Simulation summary

crystal, space group, case, experimental value, theory, result
Sr2MgMoO6, #87, -, "band gap = 2.7 eV (powder, diffuse reflectance)", HSE06 hybrid DFT, calculated Eg^dir 3.56 eV; calculated band gap in the presence of spin-orbit coupling 3.53 eV
Y4Rh3Ir, #123, Ir-193 Mossbauer data, -, r2SCAN meta-GGA, Ir Mössbauer shift δ (w.r.t. Ir metal) 1.79 mm/s
Rb2TlPaTe4, #10, -, -, HSE06 hybrid DFT, calculated E_gap 1.21 eV
ordered HfAs0.5P0.5, #160, -, -, r2SCAN meta-GGA, interband part of Im ε(ω) at a photon energy of 0.5 eV 23; interband part of Im ε(ω) at a photon energy of 0.75 eV 49; interband part of Im ε(ω) at a photon energy of 1 eV 42; interband part of Im ε(ω) at a photon energy of 1.25 eV 31; interband part of Im ε(ω) at a photon energy of 1.5 eV 24; interband part of Im ε(ω) at a photon energy of 2 eV 20